How well do first-principles methods describe C5H6N2O4 (C2/c)?

Volume: experiment: 9.96 Å³/atom (diffraction) | calculated: r2SCAN+rVV10 9.08 Å³/atom